When a HfVO₄(100) slab in C2/m (d_slab = 18.1 Å) is calculated with r²SCAN+rVV10, the total magnetic moment per atom is 0.17 μ_B/atom.
We ran r²SCAN on Sn₃Br₂I₄ in P-3m1 (remark: doubtful: it includes the strain energy of another functional's geometry) and found that its enthalpy of formation is -0.76 eV per atom.
When Mo2RuTe4 in P-1 is calculated with HSEsol, the calculated E_g (direct) is 0.517 eV and the reciprocal of the direction-averaged inverse hole effective mass is 0.344 m₀.
We ran GGA-PBEsol on ordered SrHf₀.₅Zr₀.₅O₃ in P4/m and found that its B_0 is 160 GPa.
We ran GGA-PBEsol on a Ra₂MgF₆(100) slab in I4/mmm (d_slab = 8.2 Å) and found that its ionization potential is 7.13 eV.
When a neutral C monovacancy (site 2 of 3) in ZrTi₅C₆ in P-3m1 (supercell of 48 atoms) is calculated with LDA, the density of states within about 0.4 eV of the Fermi energy is 0.210 states/eV per atom.
We ran GGA-PBEsol on a neutral Te-on-Cu antisite defect (site 1 of 3) in Cu₆TaVTe₈ in P-4m2 (32 atoms per supercell, pure elements as reference) and found that its defect formation enthalpy ΔH_f is 2.60 eV.
When a Ba₂As(110) slab in Fm-3m (d_slab = 8.2 Å) is calculated with GGA-PBEsol, the density of states within about 0.2 eV of the Fermi energy is 0.941 states/eV per atom.
We ran GGA-PBEsol on a Cs₄PtO₄(010) slab in C2/m (d_slab = 6.6 Å) (remark: doubtful: the gap is so narrow that the bands may be crossed or inverted) and found that its calculated E_g (direct) is 0.077 eV.
We ran HSE06+D3 on a sheet of Sb2SSe2 in R3m (3 layers) and found that its calculated band gap is 0.36 eV. Experimentally, Sb2SSe2 (alloy, Pnma) has a band gap of 1.25 eV (nanostructure, optical absorption).
When ScMnPb in P-62m is calculated with GGA-PBEsol, the total magnetic moment per atom is 0.82 μ_B/atom.
We ran HSE06+D3(BJ) on TaVSn₂Se₈ in P-1 and found that its spin polarization near the Fermi level is -7.99 % and its highest spin moment of any atom is 1.881 Bohr magnetons.